DFT results

We ran r2SCAN on hexagonal TaRu₃ (P-6m2) and found that its volumetric expansion from zero-point vibrations relative to the static lattice is 0.24 % of volume, its volume V at T = 300 K is 14.73 Å^3/atom, its density at 300 K is 13.65 g cm⁻³, its bulk modulus K0 in the static approximation is 283 GPa, its modulus of hydrostatic compression at a temperature of 0 K is 280 GPa and its modulus of hydrostatic compression at a temperature of 300 K is 276 GPa. Experimentally, Ni2HfSn (Fm-3m) has a volume of 15.19 Å³/atom (diffraction) and a density of 11.35 g/cm³ (AlCu2Mn type, powder, X-ray density). When full-Heusler Ni₂HfSn is calculated with r2SCAN, the volumetric expansion from zero-point vibrations relative to the static lattice is 0.37 % of volume, the volume V at T = 300 K is 15.29 Å^3/atom, the density at 300 K is 11.26 g cm⁻³, the bulk modulus K0 in the static approximation is 169 GPa, the modulus of hydrostatic compression at a temperature of 0 K is 166 GPa and the modulus of hydrostatic compression at a temperature of 300 K is 160 GPa. We ran r2SCAN on cubic FeCo₃ (Fm-3m) and found that its volumetric expansion from zero-point vibrations relative to the static lattice is 0.46 % of volume, its volume V at T = 300 K is 11.28 Å^3/atom, its density at 300 K is 8.56 g cm⁻³, its bulk modulus K0 in the static approximation is 202 GPa, its modulus of hydrostatic compression at a temperature of 0 K is 198 GPa and its modulus of hydrostatic compression at a temperature of 300 K is 194 GPa. As measured, TiSi2 (Cmcm) has a density of 3.85 g/cm³ (C49, X-ray). As measured, TiSi2 (Fddd) has a volume of 14.14 Å³/atom (diffraction) and a bulk modulus of 148.9 GPa (single crystal, Hill average of Nakamura's measured elastic constants). When C49 titanium disilicide is calculated with r2SCAN, the volumetric expansion from zero-point vibrations relative to the static lattice is 0.69 % of volume, the volume V at T = 300 K is 14.32 Å^3/atom, the density at 300 K is 4.02 g cm⁻³, the bulk modulus K0 in the static approximation is 130 GPa, the modulus of hydrostatic compression at a temperature of 0 K is 127 GPa and the modulus of hydrostatic compression at a temperature of 300 K is 125 GPa.